ordered W0.25Mo0.75Se2 in Pmm2, neutral selenium vacancy defect (site 2 of 4), periodic cell with 24 atoms; HSE06@PBE; calculated widest gap near the Fermi level 0.775 eV; calculated gap between filled and empty levels 0.775 eV
Cd3SSeTe in P3m1; HSEsol; calculated widest gap near the Fermi level 0.601 eV; calculated gap between filled and empty levels 0.601 eV
ordered GeS0.5Te0.5 in Pm, biaxially strained by +0.8% in the ordered crystal's own (001) plane; HSE06; calculated widest gap near the Fermi level 0.624 eV; calculated gap between filled and empty levels 0.624 eV
Ti2ZrPb3O9 in P4mm, neutral oxygen vacancy defect (site 1 of 6), periodic cell with 30 atoms; r2SCAN0 (remark: doubtful); calculated widest gap near the Fermi level 2.531 eV
Hf3S4Se2, neutral Se-on-S antisite (site 2 of 4) in a sheet, 27-atom cell; HSE06; calculated widest gap near the Fermi level 1.685 eV; calculated gap between filled and empty levels 1.685 eV
GeSi3 in P-4m2; LDA; calculated widest gap near the Fermi level 0.252 eV; calculated gap between filled and empty levels 0.252 eV
PbS in I4/mmm, neutral Pb vacancy, under +2.25% of biaxial strain in the (001) plane, 32-atom cell; r2SCAN; calculated widest gap near the Fermi level 0.829 eV; calculated gap between filled and empty levels 0.000 eV; vs experiment: undoped PbS (Fm-3m): band gap 0.41 eV (powder, diffuse reflectance)
ordered Mg0.8Zn0.2O in C2/m, substitutional hydrogen impurity at the oxygen site (next to 4 Mg and 2 Zn), 1-in-15 replacement; PBE; calculated widest gap near the Fermi level 3.426 eV; calculated gap between filled and empty levels 0.000 eV
zinc silicate-II, neutral zinc vacancy defect, periodic cell with 28 atoms; HSE03; calculated widest gap near the Fermi level 3.977 eV; calculated gap between filled and empty levels 0.055 eV; net spin moment of the cell 2 μB; largest spin moment on one atom 0.279 μB; vs experiment: undoped Zn2SiO4 (willemite, R-3): band gap 5.4 eV
HfZr3O8 in Pmm2, neutral O vacancy (site 6 of 6), 24-atom cell; PBE; calculated widest gap near the Fermi level 2.538 eV; calculated gap between filled and empty levels 1.026 eV
BiSnSbTe4 in R3m, neutral tellurium vacancy defect (next to 3 Sb), periodic cell with 28 atoms; HSE06; calculated widest gap near the Fermi level 0.309 eV; calculated gap between filled and empty levels 0.309 eV
cesium manganese iodide (CsMnI3) in P6_3/mmc, neutral manganese vacancy defect, periodic cell with 30 atoms; HSE06; calculated widest gap near the Fermi level 2.728 eV; calculated gap between filled and empty levels 0.711 eV; net spin moment of the cell 3 μB; largest spin moment on one atom 4.507 μB
Ruddlesden-Popper MnSr2O4, substitutional chromium impurity at the manganese site, 1-in-4 replacement; LDA; calculated widest gap near the Fermi level 0.331 eV; calculated gap between filled and empty levels 0.000 eV
Al2CS in P3m1, substitutional tin impurity at the aluminum site (4-fold site), 1-in-18 replacement; PBEsol (remark: doubtful: the moment doesn't fit the electron count, so bands are partly filled on this k-mesh); calculated widest gap near the Fermi level 1.028 eV; calculated gap between filled and empty levels 0.000 eV
zinc blende beryllium selenide; PBEsol; calculated widest gap near the Fermi level 2.470 eV; calculated gap between filled and empty levels 2.470 eV; vs experiment: band gap 4.2 eV
orthorhombic lanthanum tantalate, substitutional nitrogen impurity at the oxygen site (site 1 of 4), 12.5% N doping; HSE06@PBE; calculated widest gap near the Fermi level 2.236 eV; calculated gap between filled and empty levels 1.666 eV; net spin moment of the cell 1 μB; largest spin moment on one atom 0.259 μB